First-principles data

trigonal ordered Al0.5Ga0.5BP2 (P3m1), (1,1) superlattice; PBEsol; heat of formation: -0.17 eV per atom
orthorhombic ordered SnS0.25Se0.5Te0.25 (Pmmm); LDA; atomic volume: 26.2 Å³ per atom
tetragonal Ga3As2Sb (I-4m2); PBE; heat of formation: -0.26 eV per atom
In3NPAs (P3m1); PBE; heat of formation: 0.04 eV per atom
indium sulfide, 2D form; HSEsol; calculated direct gap Eg,dir: 1.979 eV
calcite-type GaBO3 (R-3c); PBE (remark: doubtful: it includes the strain energy of another functional's geometry); heat of formation: -2.09 eV per atom
monoclinic Si3CSn2 (Cm); MACE-MPA-0 (machine-learned potential); Voigt–Reuss–Hill shear modulus: 25.90 GPa; E_VRH: 69.18 GPa; maximum zone-centre vibrational frequency of the computational cell: 629.0 cm^-1; polycrystalline Poisson's ratio ν (Hill average): 0.336; polycrystalline longitudinal elastic wave velocity vl: 4.696 km s⁻¹; aggregate shear-wave velocity VS: 2.335 km s⁻¹
SnS2, sheet; HSE06; calculated direct gap Eg,dir: 2.713 eV
tetragonal InLiO (P4/mmm); TPSS; density of states within about 0.4 eV of the Fermi energy: 0.166 states/eV per atom
tetragonal ordered PbS0.5Se0.5 (P4/nmm); SevenNet-l3i5 (machine-learned potential); atomic volume: 28.6 Å³ per atom
WS2, sheet, two layers, parallel, S over S; r²SCAN; E_vac − E_CBM: 3.97 eV
InS, sheet, two layers, turned 180°, S over a hollow; revPBE+D3(BJ); E_vac − E_CBM: 4.62 eV
monoclinic ordered CdS0.5Te0.25Se0.25 (Pm), (1,1) superlattice; PBEsol; atomic volume: 27.9 Å³ per atom
tetragonal ordered Cd0.5Zn0.5S (P-4m2); PBE; electron effective mass m*: 0.14 m_e
trigonal TiSnSe2S2 (P3m1), (4,4) superlattice; PBE+D3(BJ); heat of formation: -0.80 eV per atom
tetragonal ordered AgIn0.5Ga0.5Se2 (I-4), (1,1) superlattice; PBEsol0; calculated electronic band gap: 1.72 eV; vs measured: AgIn0.5Ga0.5Se2 (alloy, I-42d): band gap 1.4 eV (optical transmission edge)
CoNiSi2 (Pmm2); PBEsol; lattice parameter a: 2.853 Å; lattice parameter b: 3.304 Å; c-axis length: 4.704 Å; density: 6.509 g/cc; avg. NN distance rNN: 2.337 Å; mean bond length at the Ni site for 6-fold coordination: 2.345 Å
trigonal PtNiCu (P3m1); EAM (force field); incompressibility: 165 GPa
hexagonal Au2AlPbO4 (P-6m2), (2,2) superlattice; PBE; density of states within about 0.4 eV of the Fermi energy: 0.245 states/eV per atom
trigonal HfZrCN (P3m1), (3,3) superlattice; PBE; atomic volume: 12.4 Å³ per atom
tetragonal Li4TiS4 (I-42m); PBE+rVV10L; heat of formation: -1.37 eV per atom
tetragonal BaGa4 (I4/mmm); PBEsol; atomic volume: 21.7 Å³ per atom; vs measured: volume 22.48 Å³/atom (diffraction)
orthorhombic TiVGe2 (Immm); r²SCAN; density: 6.722 g/cc; avg. NN distance rNN: 2.559 Å; lattice parameter a: 3.541 Å; lattice parameter b: 4.579 Å; c-axis length: 7.436 Å; mean bond length at the Ge site for 12-fold coordination: 2.804 Å
orthorhombic ZnSnSbAs (I212121), (1,1) superlattice; r²SCAN; atomic volume: 28.4 Å³ per atom